First-principles data

compound & space group & method & volume [Å³ per atom] & measured \\
\hline
LiBaPt & No. 194 & PBE & 26 & - \\
hexagonal PtPb & - & PBE & 23 & volume = 21.49 Å³/atom (diffraction) \\